DFT results

Mn2SSe (P-6m2), at 5 GPa
functional: r2SCAN meta-GGA
remark: doubtful: the result may owe much to the strain of another method's geometry
density of states within about 0.2 eV of the Fermi level: 0.091 states/eV per atom
largest spin moment on one atom: 3.749 μB

Ge2SSe (Pmn2_1, no. 31)
functional: DFT-LDA
theoretical band gap: 0.80 eV
measured: Ge2SSe (alloy, Pnma): band gap = 1.38 eV (polarised absorption and photoreflectance)

MoTaS2Se2 (P-6m2), +4.5% shear strain between [11-20] and [1-100]
functional: PBE+D3(BJ)
density of states within about 0.2 eV of the Fermi level: 0.451 states/eV per atom
energy relative to the unstrained cell: 8.701 meV/atom
shear stress: 3.175 GPa

LaIn3 (Pm-3m, no. 221)
functional: SCAN
density of states within about 0.2 eV of the Fermi level: 0.484 states/eV per atom

Re4S2Se3Te3 (P3m1, no. 156)
functional: rVV10
volume: 22.1 Å³/atom

WC-type VN
functional: DFT (PBE)
volume: 8.6 Å³/atom
measured: VN (Fm-3m): volume = 8.77 Å³/atom (diffraction)

GdOBr (P4/nmm)
functional: DFT-LDA
largest spin moment on one atom: 6.875 μB

B1 KCl
functional: DFT (PBEsol)
bulk modulus: 19 GPa
measured: bulk modulus = 18.1 GPa (295 K, Voigt-Reuss-Hill average of measured elastic constants)

B2NAs (P3m1, no. 156)
functional: DFT-LDA
remark: doubtful
density of states within about 0.4 eV of the Fermi level: 0.192 states/eV per atom

M'-YTaO4
functional: TPSS
theoretical smallest direct gap: 4.620 eV
measured: YTaO4 (C2/c): band gap = 5.0 eV (transmittance)

FeMoPBi (P3m1, no. 156), +2.25% [0001]/[1-100] shear strain
functional: DFT (PBE)
net moment: 0.31 μB/atom

Ge2As2S2Te3 (Cm, no. 8), at the lattice parameters of Ge2Sb2S2Te3
functional: r2SCAN meta-GGA
theoretical band gap: 0.23 eV

In3B5N8 (Pmm2)
functional: DFT-LDA
remark: doubtful: it includes the strain energy of another functional's geometry
energy of formation: -0.38 eV/atom

Ni3GeSi (Cmcm), +3% shear strain between [001] and [100]
functional: DFT (PBEsol)
density of states within about 0.2 eV of the Fermi level: 0.403 states/eV per atom
energy relative to the unstrained cell: 3.746 meV/atom
shear stress: 3.305 GPa

cubic BaTiO3, relaxed from Pm-3m
functional: r2SCAN meta-GGA
volume: 12.7 Å³/atom
measured: volume = 12.86 Å³/atom (diffraction)

InGaBN3 (Cm)
functional: DFT (PBE)
hole mass (harmonic mean over directions): 0.480 m_e

PbCaF4 (R-3m, no. 166)
functional: DFT (PBEsol)
static permittivity: 15.4

LiAg2H6 (P321, no. 150)
functional: revPBE
remark: doubtful: it includes the strain energy of another functional's geometry
energy of formation: 0.37 eV/atom

ZrF4 (Ccce, no. 68)
functional: HSE06@PBE
theoretical smallest direct gap: 8.312 eV

Mo4FeCoB4 (P4/m, no. 83), ε_biax = +2% in the (110) plane, all other strains zero
functional: DFT (PBE)
density of states within about 0.2 eV of the Fermi level: 0.593 states/eV per atom
spin polarisation near the Fermi level: -13.94 %
largest spin moment on one atom: 1.920 μB
energy relative to the unstrained cell: 16.83 meV/atom
mean in-plane stress, positive in tension: 12.77 GPa

HfTa2NbC4 (P2/m, no. 10), +4.5% [010]/[001] shear strain
functional: PET-OMAD-S (machine-learned potential)
remark: doubtful: a label or description may not fit the structure that was computed
energy relative to the unstrained cell: 11.53 meV/atom
shear stress: 7.456 GPa

HfMo3N4 (P2/m, no. 10)
functional: MACE-MPA-0 (machine-learned potential)
remark: without LO-TO splitting
top optical phonon: 596 cm-1

NiCu4 (C2/m, no. 12), +1.5% equibiaxial strain in (001)
functional: DFT (PBE)
lattice constant a: 8.576 Å
lattice constant b: 2.589 Å
lattice constant c: 6.240 Å
density: 8.773 g/cm³
mean distance to the nearest neighbour: 2.519 Å
shortest distance from Ni to its first shell of neighbours: 2.513 Å

LiI (Fm-3m), at 2 GPa
functional: B3LYP
theoretical band gap: 5.88 eV
measured: LiI (Fm-3m) at ambient pressure: band gap = 6.4 eV

rhombohedral GaLaO3 (R-3c, no. 167)
functional: WC
theoretical band gap: 3.28 eV
measured: GaLaO3 (Pnma): band gap = 4.4 eV

HfMn2 (P6_3/mmc, no. 194)
functional: PW91
theoretical band gap: 0.00 eV

Mg3ZnTe4 (P-43m), -1% biaxial strain in the (111) plane
functional: TPSS
theoretical band gap: 2.05 eV

TiO2 (P3_121, no. 152)
functional: MACE-MPA-0 (machine-learned potential)
volume: 19.7 Å³/atom
measured: TiO2 (P42/mnm): volume = 10.41 Å³/atom (diffraction)

WHf3Se2Te6 (P3m1, no. 156)
functional: DFT-LDA
density of states within about 0.4 eV of the Fermi level: 0.433 states/eV per atom

Pd2GeSi (P2_1/m, no. 11), +1.5% uniaxial strain parallel to [010]
functional: PET-OMat-S (machine-learned potential)
volume: 15.9 Å³/atom

WReTe4 (P-6m2, no. 187)
functional: rev-vdW-DF2
density: 9.483 g/cm³
mean distance to the nearest neighbour: 2.720 Å
lattice constant a: 3.600 Å
lattice constant c: 13.74 Å
mean distance from the W site to its 6 nearest neighbours: 2.748 Å

PtPdAu2 (P2/m, no. 10), +1% uniaxial strain parallel to [001]
functional: DFT (PBE)
longest distance from Pt to its first shell of neighbours: 2.885 Å
mean transverse strain: -0.359 %